Calculated properties

vdW-DF3-opt2 gives boron nitride (space group F-43m) an isotropic shear modulus of 385 GPa, a tensile modulus (isotropic) of 863 GPa, a ν_iso of 0.120, a C11 of 786 GPa, a C12 of 175 GPa and a C13 of 175 GPa. Experimentally, it has a shear modulus of 405 GPa (cubic, polycrystal, 298 K, binderless sintered, grain size 2-12 um), a Young's modulus of 850 GPa (cubic, ceramic, 298 K), a Poisson's ratio of 0.15 (cubic), a C11 of 820 GPa (cubic (c-BN)) and a C12 of 190 GPa.
BEEF-vdW predicts that rhombohedral dibismuth tritelluride has an isotropic shear modulus of 9.56 GPa, a tensile modulus (isotropic) of 22.5 GPa, a ν_iso of 0.175, a C11 of 50.1 GPa, a C12 of 11.7 GPa and a C13 of 4.6 GPa. Experiment gives it a shear modulus of 18 GPa (polycrystal, 300 K, resonant ultrasound), a Young's modulus of 32.4 GPa (single crystal, bulk, nanoindentation), a C11 of 68.47 GPa (single crystal, 300 K), a C12 of 21.77 GPa (single crystal, 300 K) and a C13 of 27 GPa (280 K, ultrasound).